PBE predicts that InSc2N3 in #164 (remark: doubtful: it includes the strain energy of another functional's geometry) has an E_form of -1.13 eV/atom. r2SCAN gives PbGe2S3 in #164 a cell volume per atom of 21.8 Å3/atom. PBE gives InAlO3 in #161 (under an applied pressure of 10 GPa) a cell volume per atom of 10.0 Å3/atom. HSE06@PBE predicts that SrAl2SnO6 in R32 has a theoretical electronic band gap of 2.07 eV. MS2 predicts that Cu3TaTi2 in #156 (under an applied pressure of 15 GPa) has a mean density of states in a window of roughly ±0.2 eV centred on E_F of 0.954 states/eV per atom. PBE gives Ni6FeMn in #65 a magnetic moment of 1.22 μB/atom. PBE predicts that beta-WB in Cmcm (+0.75% uniaxial strain along [001]) has a cell volume per atom of 10.5 Å3/atom. In experiments on unstrained WB (I41/amd), the volume is 10.27 Å³/atom (diffraction). PBE gives Al2InSc2N5 in #160 an electron effective mass of 0.47 m_e. LDA gives TiMoCSn in Pmm2 (at 1.5 GPa) a mean density of states in a window of roughly ±0.2 eV centred on E_F of 1.049 states/eV per atom. PBE predicts that CoPd in R-3m (+2% uniaxial strain along [0001], other dimensions held) has a mean density of states in a window of roughly ±0.2 eV centred on E_F of 1.091 states/eV per atom, an average Fermi velocity of 3.594 10⁵ m/s, a spin polarization ratio near the Fermi energy of -73.10 % and a maximum atom-resolved spin moment of 1.983 μ_B. Measurements on unstrained Co0.5Pd0.5 (alloy, Fm-3m) find an ordered moment of 1.97 μB (for Co, magnetic diffuse neutron scattering). PBE predicts that Ga2La in #191 (+1% biaxial strain parallel to (0001)) has a mean density of states in a window of roughly ±0.2 eV centred on E_F of 0.535 states/eV per atom, an average Fermi velocity of 4.683 10⁵ m/s, a strain-induced change in total energy of 2.230 meV/atom and an average in-plane stress (tensile positive) of 1.617 GPa. HSE06@PBE predicts that Cd2MgCaCl8 in #10 (under +1.12% shear between [010] and [100]) has a theoretical electronic band gap of 5.13 eV. PET-OMat-S (machine-learned potential) predicts that fluorite-type PtSn2 in Fm-3m has a Voigt–Reuss–Hill shear modulus of 4.79 GPa, an isotropic Young's modulus in the Voigt–Reuss–Hill (VRH) scheme of 14.12 GPa, a C11 of 115.7 GPa, a C12 of 80.66 GPa and a C44 of 1.17 GPa. AM05 gives Cd2MgSSe2 in #44 an E_form of -0.80 eV/atom. LDA gives delafossite CuScO2 in #166 (under an applied pressure of 6 GPa) an electron effective mass of 0.61 m_e. PBEsol gives ZrO2 in P42/nmc (remark: doubtful) a mean NN distance of 2.073 Å and an average nearest-neighbor distance at the 4-coordinate Zr site of 2.073 Å.